Computed values

Task: estimate the r2SCAN result for cubic GaPtSr [P213, no. 198].
Answer: calculated band gap 0.0 eV

Task: estimate the vdW-DF-C09 result for orthorhombic Mo2TaZrS8 [Pmm2, no. 25].
Answer: N(E) within ~0.4 eV of EF 0.529 states/eV per atom

Q: What does PBEsol give for tetragonal In3Cu3Ag [I4mm, no. 107]?
A: The mean atomic volume is 17 Å³/atom.

When unstrained GaCuS2 (I-42d) is measured, the volume is 18.75 Å³/atom (diffraction).
Q: What does PBEsol give for chalcopyrite GaCuS2 (uniaxially strained by +0.75% along [100])?
A: The mean atomic volume is 18 Å³/atom.

Task: estimate the PET-OMat-S (machine-learned potential) result for tetragonal Rh3Nb2 [I4/mmm, no. 139].
Answer: minimum optical phonon frequency ω_min at the Γ point (imaginary modes negative) 93.59 cm⁻¹

Q: What does r2SCAN give for tetragonal Ni2TaZrGe4 [P4mm, no. 99]?
A: The calculated band gap is 0.0 eV.

Q: What does HSE06 give for orthorhombic Sr3BaO8 [Fmmm, no. 69] (uniaxially strained by -3% along [001])?
A: The unit-cell parameter a is 8.649 Å, the b is 8.994 Å, the c is 9.703 Å, the crystallographic density Dx is 4.648 g/cc, the average nearest-neighbor distance ⟨dNN⟩ is 1.833 Å and the smallest first-neighbour distance of strontium is 2.488 Å.

Q: What does HSE12s+SOC give for orthorhombic Ga5PAs3Sb [Imm2, no. 44]?
A: The electron band mass is 0.08 mₑ.

Task: estimate the r2SCAN result for monoclinic PbCdAg2O4 [P2/m, no. 10].
Answer: N(E) within ~0.2 eV of EF 0.159 states/eV per atom

Q: What does r²SCAN+D3(BJ) give for monoclinic C6HBr2N3O6 [C2, no. 5] (at 1.5 GPa) (remark: without LO-TO splitting)?
A: The highest-frequency Γ mode without LO–TO splitting is 3234 cm⁻¹.

Q: What does PET-OMat-S (machine-learned potential) give for tetragonal Zr4YO10 [I4/m, no. 87]?
A: The mean atomic volume is 12 Å³/atom.

Q: What does r2SCAN give for monoclinic Ti3HfO8 [Cm, no. 8] ((001) biaxial strain, ε = -1%)?
A: The electron band mass is 0.74 mₑ.

Task: estimate the mBJ result for monoclinic SnF4 [C2/c, no. 15] (at 4 GPa).
Answer: electron band mass 0.69 mₑ

Q: What does r2SCAN give for tetragonal In4Sc5Ge [P4/mmm, no. 123] ((110) biaxial strain, ε = +3%)?
A: The N(E) within ~0.2 eV of EF is 1.024 states/eV per atom, the strain energy is 14.22 meV/atom and the mean biaxial stress (tension positive) is 3.378 GPa.

Task: estimate the PBEsol result for In2CdTe2 [P21/m].
Answer: N(E) within ~0.2 eV of EF 0.328 states/eV per atom

Q: What does r2SCAN give for cubic VCsN2 [Fd-3m, no. 227] (uniaxially strained by -1% along [110])?
A: The strain energy is 0.830 meV/atom and the uniaxial normal stress (compression negative) is -1.377 GPa.

Task: estimate the BLYP result for rhombohedral Pt2Ag3Ti3 [R-3m, no. 166] (remark: doubtful: it includes the strain energy of another functional's geometry).
Answer: E_f -0.2 eV atom⁻¹

Task: estimate the PBEsol result for Ba7Y3C2 [Cmmm].
Answer: E_f 0.6 eV atom⁻¹

Experimentally, unstrained InPd2Hf (Heusler, Fm-3m) has a band gap of 0 eV (a metal, no gap).
Q: What does HSEsol give for tetragonal InPd2Hf [P4/mmm, no. 123] (uniaxially strained by +0.75% along [100])?
A: The calculated band gap is 0.0 eV.

Q: What does MS-B86bl give for Cd2Zn4Se3Te3 [P3m1]?
A: The mean atomic volume is 28 Å³/atom.

Q: What does HSEsol give for trigonal Ru2PtCoSi5 [P3m1, no. 156]?
A: The N(E) within ~0.2 eV of EF is 0.251 states/eV per atom.

Q: What does HSE06 give for triclinic Sc2Cu2Se2TeS [P1, no. 1]?
A: The calculated band gap is 1.1 eV.

Task: estimate the PBEsol result for a sheet of InSbGeTe4 (remark: doubtful).
Answer: electron affinity 4.4 eV

Q: What does SevenNet-0 (machine-learned potential) give for orthorhombic Al2InAs3 [Imm2, no. 44] (uniaxially strained by +1% along [001])?
A: The strain energy is 0.413 meV/atom and the uniaxial normal stress (compression negative) is 0.523 GPa.

Task: estimate the r2SCAN result for hexagonal InHf4C2Sb [P-6m2, no. 187] (at 5 GPa).
Answer: mean atomic volume 17 Å³/atom

Q: What does PET-OMat-S (machine-learned potential) give for tetragonal Au4S3 [I41/amd, no. 141]?
A: The C11 is 80.47 GPa, the C12 is 37.71 GPa, the C13 is 63.98 GPa, the C33 is 124.2 GPa and the C44 is -2.44 GPa.

Q: What does PET-OMat-S+D3(BJ) (machine-learned potential) give for y-Y2Si2O7 ((001) biaxial strain, ε = +1%)?
A: The strain energy is 1.790 meV/atom and the mean biaxial stress (tension positive) is 2.184 GPa.

Q: What does PET-OMAD-S (machine-learned potential) give for orthorhombic Sn3Si6C [Imm2, no. 44]?
A: The Debye temperature from elastic constants is 352.1 K.

Task: estimate the HSE06+BSE result for orthorhombic C2N2Te [Cmce, no. 64].
Answer: lowest direct exciton binding energy 1.459 eV and BSE refractive index at 589 nm 2.035

Task: estimate the PBEsol result for MgZnSn2O6 [R3].
Answer: mean atomic volume 11 Å³/atom

Task: estimate the PBEsol+DMFT result for tetragonal Zn4Co5Ta [P4/mmm, no. 123] (keeping the TaPd5Zn4 lattice).
Answer: calculated band gap 0.0 eV

Q: What does HLE17 give for rhombohedral ScNa3Cl6 [R3, no. 146] (remark: doubtful)?
A: The harmonic mean of the directional hole effective masses is 6.909 mₑ.